Q: What does GFN1-xTB (tight binding) give for wurtzite gallium(III) phosphide (+1.5% biaxial strain in the (11-20) plane)?
A: The E_strained − E_unstrained is 4.444 meV atom⁻¹ and the average of the two in-plane principal stresses (tension taken as positive) is 2.076 GPa.

Q: What does TPSS give for B2 ScRu (at 4 GPa)?
A: The atomic volume is 15.9 A^3/atom.
In experiments on ScRu (Pm-3m) at ambient pressure, the volume is 16.43 Å³/atom (diffraction).

Task: estimate the AM05 result for CuInO2 (space group P3m1).
Answer: calculated energy gap 0.00 eV

Q: What does TPSS give for monoclinic C2GeSi (space group C2/m, monoclinic)?
A: The N(E) within ~0.2 eV of EF is 0.160 states/eV per atom.

Q: What does PBE+D3(BJ) give for hexagonal SnNbS2Se2 (space group P-6m2, hexagonal) (at 1.5 GPa)?
A: The N(E) within ~0.2 eV of EF is 0.491 states/eV per atom.

Q: What does PBE give for rhombohedral InGaAsSb (space group R3m, rhombohedral) (on the lattice of InAlAsSb)?
A: The calculated energy gap is 0.00 eV.

Q: What does PBEsol give for tetragonal LuSc4N5 (space group I4/m, tetragonal)?
A: The calculated energy gap is 0.00 eV.

Q: What does PBE give for rhombohedral YAlO3 (yttrium orthoaluminate) (space group R-3c, rhombohedral) (+2.25% biaxial strain in the (0001) plane)?
A: The E_strained − E_unstrained is 14.79 meV atom⁻¹ and the average of the two in-plane principal stresses (tension taken as positive) is 9.679 GPa.

Task: estimate the LDA result for C15 RbBi2.
Answer: calculated energy gap 0.00 eV
Experimentally, it has a band gap of 0 eV (a metal, no gap).

Q: What does PBE give for rutile-type nickel(II) fluoride (remark: not the ground state)?
A: The magnetization M is 0.00 Bohr magnetons per atom.

Q: What does PET-OMAD-S (machine-learned potential) give for Y2PdInPb4 (space group P4/mmm)?
A: The formation energy from the elements is -0.42 eV/atom.

Q: What does PBE0@PBE give for cubic Cs2LiLaBr6 (cesium lithium lanthanum bromide) (space group Fm-3m, cubic) (on the lattice of Cs2LiLaI6) (remark: doubtful: the result may have an error that comes from the set-up or the analysis)?
A: The calculated smallest direct gap is 7.963 eV.

Q: What does PBEsol give for CdMnS2 (space group Cm) (-2.4% uniaxial strain along [010], other dimensions held)?
A: The magnetization M is 0.00 Bohr magnetons per atom.

Task: estimate the TPSS result for rhombohedral Pb2GeSi (space group R3m, rhombohedral) (on the lattice of Sn2GeSi).
Answer: N(E) within ~0.2 eV of EF 0.624 states/eV per atom and mean Fermi velocity ⟨vF⟩ 6.563 10⁵ m/s

Task: estimate the PET-OMAD-S+D3(BJ) (machine-learned potential) result for GeSc2SeTe3 (space group Imm2) (+3% uniaxial strain along [010], other dimensions held).
Answer: E_strained − E_unstrained 10.42 meV atom⁻¹ and uniaxial tensile stress (negative in compression) 4.101 GPa

Task: estimate the rSCAN result for trigonal PbCdS2 (space group P3m1, trigonal).
Answer: me* 0.42 m0

Task: estimate the PBEsol result for orthorhombic GaAl2P3 (space group Imm2, orthorhombic).
Answer: static relative permittivity 11.2

Task: estimate the LDA result for BaAs2 (space group P6/mmm) (remark: doubtful).
Answer: mean Fermi velocity ⟨vF⟩ 4.192 10⁵ m/s

Q: What does PBEsol give for Ge2ZrTiO6 (space group R3m) (+2.4% uniaxial strain along [0001])?
A: The atomic volume is 13.2 A^3/atom.

Task: estimate the PBEsol result for cubic Ag2NiSn (space group F-43m, cubic) (on the lattice of Cu2NiSn).
Answer: magnetization M 0.00 Bohr magnetons per atom

Q: What does WC give for orthorhombic Cu2SiP2Cl2 (space group Fmm2, orthorhombic) (remark: doubtful)?
A: The me* is 0.40 m0.

Task: estimate the PBEsol result for orthorhombic Ga2SiO5 (space group Pnma, orthorhombic) (-3% biaxial strain in the (010) plane).
Answer: calculated smallest direct gap 3.276 eV

Q: What does HSE06@PBE give for PbAl2HfO6 (space group Imm2)?
A: The calculated smallest direct gap is 4.870 eV.

Q: What does PBEsol give for a nanosheet of SnPtSe4 (+3% biaxial strain in its plane)?
A: The EA is 4.76 eV.

Q: What does r2SCAN+rVV10 give for trigonal selenium (space group P3_221, trigonal)?
A: The atomic volume is 26.8 A^3/atom.
When it is measured, the volume is 26.10 Å³/atom (diffraction).

Q: What does r2SCAN give for triclinic In2Ga3AsN4 (space group P1, triclinic) (+2.4% uniaxial strain along [001], other dimensions held)?
A: The harmonic average of the effective mass of holes over crystal directions is 0.249 m0.

Q: What does PBE give for cubic double perovskite BYNO (on the lattice of Ba2ScNbO6)?
A: The lowest ω_opt(Γ) (< 0 if imaginary) is -105.5 cm-1, the mean electronic dielectric constant ε∞ is 4.829, the long-wavelength refractive index n∞ averaged over polarisation directions is 2.197 and the ne − no is 0.000.

Q: What does PBE give for tetragonal WMoCuAl5 (space group P4/mmm, tetragonal) (-0.8% biaxial strain in the (001) plane) (remark: doubtful)?
A: The N(E) within ~0.2 eV of EF is 0.128 states/eV per atom and the average of the two in-plane principal stresses (tension taken as positive) is -2.990 GPa.

Q: What does PBE give for orthorhombic ZrMoTi2Si4 (space group Pmm2, orthorhombic)?
A: The formation energy from the elements is -0.42 eV/atom.

Q: What does PBE give for CaNiSi2O6 (space group C2/c) (+2% uniaxial strain along [001])?
A: The magnetization M is 0.20 Bohr magnetons per atom.

Task: estimate the PBEsol result for orthorhombic Pt3Ta2Se8 (space group Pbam, orthorhombic) (-3% biaxial strain in the (001) plane).
Answer: E_strained − E_unstrained 9.323 meV atom⁻¹ and average of the two in-plane principal stresses (tension taken as positive) -2.337 GPa

Q: What does r2SCAN give for CrB-type YbSi (space group Cmcm, orthorhombic)?
A: The lowest ω_opt(Γ) (< 0 if imaginary) is 92.36 cm-1.